Crystal & Symmetry & Case & Method & Remark & Result & experiment \\
\hline
orthorhombic V$_2$SiO$_5$ & Fddd & - & r2SCAN & - & K$_0$ 201 GPa & - \\
NASICON-type Na$_4$Hf$_2$Si$_3$O$_{12}$ & - & - & r2SCAN & - & self-trapping energy for holes 0.751 eV; depth of the in-gap state of the self-trapped hole 2.32 eV & - \\
triclinic Ca$_2$Bi$_2$O$_5$ & P-1 & - & HSE06 & - & calculated minimum vertical gap between the valence and conduction bands 3.94 eV; mass per unit volume 6.32 g/cc; energy above the convex hull of competing phases 7 meV/atom & density = 6.468 g/cm³ (from XRD lattice parameters) \\
monoclinic ordered Zr$_{0.5}$Ti$_{0.5}$Te$_2$ & P2/m & - & rev-vdW-DF2 & - & enthalpy of formation -0.79 eV per atom & - \\
monoclinic Li$_2$Mn$_4$N$_3$ & P2$_1$/c & (100) surface & RPBE & - & E$_{ads}$(H) from RPBE -0.01 eV & - \\
LaAu4Ge2 & Cmmm & (130) surface & r2SCAN & - & work function Φ 4.40 eV & - \\
cubic VFe & Fd-3m & - & r2SCAN & - & magnetization M 0.49 μB/atom & VFe (Pm-3m): saturation moment per atom = 0.41 μB (saturation magnetisation) \\
triclinic Ca$_7$NbSi$_2$N$_9$ & P-1 & (-123) surface & r2SCAN & - & ionization potential 3.42 eV & - \\
orthorhombic Cu$_2$MoO$_4$ & Fddd & Sb-for-Mo substitution (Sb$_{Mo}$) & the study of a defect (r2SCAN, against HSE06's band edges, with one trapped carrier's self-interaction removed) & - & ΔH$_f$ of the defect at E$_F$ = E$_{VBM}$ + E$_g$/2 in its most favorable growth limit 1.45 eV & - \\
cubic Nb$_6$AuSb & Pm-3 & (111) surface & r2SCAN & - & work function Φ 3.95 eV & - \\
Sr2Zn3O5 & Immm & - & HSEsol & - & enthalpy of formation -2.02 eV per atom & - \\
ilmenite-type TlSbO3 & R-3 & - & r2SCAN+rVV10 & - & enthalpy of formation -1.43 eV per atom & - \\
Ta6Mo & C2/m & - & r2SCAN+rVV10 & - & enthalpy of formation -0.07 eV per atom & - \\
Sr24CeHf5O36 & P-3 & (2-1-11) surface & r2SCAN & - & surface energy 1.01 J/m^2 & - \\
AcRh2In2 & P4/nmm & - & r2SCAN & - & enthalpy of formation -0.65 eV per atom & - \\
rhombohedral Hf$_3$Co$_8$Ga & R3m & (0001) surface & r2SCAN & on the Ga side of (0001), O next to Hf, H to Co and Hf & r2SCAN activation energy for dissociation of adsorbed H$_2$O 0.65 eV; H$_2$O dissociation TS energy (r2SCAN) -0.123 eV & - \\